crystal & space group & case & expt. & functional & remark & result \\
\hline
LiLaNBr & R3m & - & - & AM05 & - & heat of formation -1.5 eV atom⁻¹ \\
HfGeSi2O8 & Immm & - & - & PBEsol & - & harmonic average of the effective mass of holes over crystal directions 1.502 m₀; Hill-averaged shear modulus GH 138.4 GPa; E_VRH 351.5 GPa; Hill-averaged Poisson ratio 0.270; aggregate compressional wave velocity VP 8.282 km s⁻¹ \\
TlSbBr6 & C2/m & - & - & PBEsol & doubtful & harmonic average of the effective mass of holes over crystal directions 0.985 m₀ \\
Ti2InO & P63/mmc & - & - & optB86b-vdW & - & density of states within about 0.2 eV of the Fermi energy 0.806 states/eV per atom \\
metacinnabar (HgS) & - & +0.5% [001] uniaxial strain & HgS (F-43m): highest zone-centre phonon = 177 cm⁻¹ (film, optical spectra) & BLYP & without LO-TO splitting & highest-frequency Γ mode without LO–TO splitting 135 1/cm \\
AgCuC2 & C2/m & - & - & r2SCAN & - & density of states within about 0.2 eV of the Fermi energy 0.351 states/eV per atom; average vF 6.099 10⁵ m/s; Hill-averaged shear modulus GH 35.38 GPa; E_VRH 98.20 GPa; Drude plasma energy ħω_p averaged over directions 5.902 eV; ⟨ρλ⟩ (orientational average) 9.535 10⁻¹⁶ Ω m² \\
ordered Ni5Sn0.5Si0.5 & C2/m & - & - & r²SCAN+SOC & - & net magnetization 0.3 μB per atom \\
LiCaBN2 & I-4m2 & - & - & HSE06 & - & average volume per atom 16 Å³ per atom \\
In2AlGa3P6 & P1 & - & - & LDA & - & electron effective mass 0.10 m₀ \\
LiSrRhF6 & P312 & - & - & HSE06 & - & average volume per atom 14 Å³ per atom \\
Mg4GeSe2S3 & Cm & - & - & HSE06 & - & computed electronic band gap 1.5 eV \\
HfRhAs & F-43m & on the lattice of TiRhAs & - & HSE06 & - & computed Eg (direct) 1.865 eV \\
NiAuSn & I4/mmm & - & - & r2SCAN & - & average volume per atom 17 Å³ per atom \\
CaLa2HfO6 & R3 & - & - & PBEsol & - & electron effective mass 0.78 m₀ \\
ordered Mg0.25Cd0.5Hg0.25Te & P-42m & under an applied pressure of 1 GPa & - & r2SCAN & - & average volume per atom 34 Å³ per atom \\
BaPb3Te4 & Cmmm & - & - & PET-OMAD-S (machine-learned potential) & - & bulk elastic modulus 34 GPa \\
Hf2TiSeS5 & Cm & - & - & rev-vdW-DF2 & - & harmonic average of the effective mass of holes over crystal directions 0.304 m₀ \\
NaCdPO4 & I-4 & under biaxial strain of -1.5% in the (100) plane & - & r2SCAN & without LO-TO splitting & highest-frequency Γ mode without LO–TO splitting 1026 1/cm \\
ZrTiAu & I4mm & - & - & HISS+SOC & - & computed electronic band gap 0.0 eV \\
CaAlF6 & Fm-3m & - & - & vdW-DF-cx & - & average volume per atom 17 Å³ per atom \\
ordered Cd0.2Mg0.4Zn0.4S0.4Te0.6 & Cm & - & - & r2SCAN & - & heat of formation -0.9 eV atom⁻¹ \\
CuAlTe2 & I-42d & - & - & PET-OMAD-S (machine-learned potential) & - & average volume per atom 27 Å³ per atom \\
SeO2 & Ama2 & - & - & PBEsol & - & computed Eg (direct) 3.754 eV \\
La3MgN & P4/mmm & - & - & PBEsol & - & lowest q = 0 optical phonon frequency ν_opt (minus sign if imaginary) 80.71 1/cm; 300 K lattice-scattering resistivity in the basal plane 35.78 micro-ohm cm; phonon-limited resistivity along the c axis at room temperature 48.95 micro-ohm cm; electron-phonon coupling constant λ 0.583; electronic mean free path at room temperature 3.581 nm \\